Computed values

LDA gives MnFeInGa (space group Pmmm) (-1% biaxial strain in the (010) plane) a calculated VBM–CBM gap of 0.00 eV. rigid-ion Morse (force field) gives orthorhombic ZrSnO$_{4}$ (space group Cmmm) (at 8 GPa) an average volume per atom of 12.0 Å3/atom. PBEsol predicts that Ag2Ga2STe3 (space group C2) has an average volume per atom of 27.3 Å3/atom. rev-vdW-DF2 gives TaNb2Se6H3 (space group Cm) a direction-averaged hole mass m$_{h}$ (harmonic mean) of 1.405 m0 and an E$_{mix}$ (ref. TaSe$_{2}$H and NbSe$_{2}$H, both R3m) of -0.686 meV atom⁻¹. PET-OMat-S (machine-learned potential) predicts that CsVN2 (space group Fd-3m) (remark: without LO-TO splitting) has a highest phonon wavenumber at q = 0 (without LO–TO splitting) of 990 cm⁻¹. AM05 gives monoclinic Ag$_{2}$Ga$_{2}$S$_{3}$Te (space group C2) a calculated lowest direct band-gap energy E$_{dir}$ of 0.791 eV. r2SCAN predicts that tetragonal LuRuZn$_{2}$ (space group I4/mmm) has an electron-phonon resistivity at 300 K of 15.8 μΩ cm. PBEsol predicts that tetragonal PtPd$_{2}$Ga (space group P4/mmm) has a bulk modulus B$_{0}$ of 209 GPa. r2SCAN predicts that V2C (space group P-31m) has an average volume per atom of 10.8 Å3/atom. In experiments on V2C (Pbcn), the volume is 10.99 Å³/atom (diffraction). r2SCAN+D3(BJ) predicts that TaPt2SSe5 (space group P3m1) (at 1 GPa) has a lowest zone-center optical phonon frequency (negative if imaginary) of 23.76 cm⁻¹. PBEsol predicts that rhombohedral ordered ZnSe$_{0.75}$Te$_{0.25}$ (space group R3m) has a direction-averaged hole mass m$_{h}$ (harmonic mean) of 0.224 m0, an arithmetic mean of the Voigt and Reuss shear moduli of 27.30 GPa, a Hill Young's modulus E$_{H}$ of 71.15 GPa, a C$_{11}$ of 102.9 GPa and a C$_{12}$ of 41.30 GPa. PBEsol predicts that tetragonal Nb$_{2}$NiAl$_{8}$ (space group P4/mmm) has an electron-phonon resistivity at 300 K of 42.7 μΩ cm. r2SCAN gives In3GaAlN5 (space group R3m) (-3% biaxial strain in the (10-10) plane) a cell parameter along the c axis of 40.47 Å, a theoretical density of 6.431 g/cm^3, a mean NN distance of 1.981 Å, a shortest bond length from Ga to its first coordination sphere of 1.892 Å, a longest Ga–neighbour distance in the first coordination sphere of 2.048 Å and an out-of-plane strain normal to (10$\bar{1}$0) of 2.645 %. optB88-vdW gives rhombohedral CdGa$_{4}$Bi$_{4}$Te (space group R3m) a ΔE$_{f}$ of -0.06 eV atom⁻¹. HSE06 gives Ba4Zn4SiGePb2 (space group Imm2) an average volume per atom of 30.5 Å3/atom. r2SCAN gives Zr2V2C3Si (space group Imm2) (on the lattice of Zr2Ta2C3Si) an electronic density of states near the Fermi level (within about 0.2 eV) of 0.469 states/eV per atom.